Simulation summary

Compound; Space group; Case; Method; Result; experiment
rock-salt AgBr; #225; -; MACE-MPA-0 (machine-learned potential); bulk modulus 42 GPa; bulk modulus 40.5 GPa (300 K)
orthorhombic Sb2GeO5; #36; +0.75% shear strain between [100] and [001]; HSE06@PBE; calculated smallest direct gap 3.466 eV; -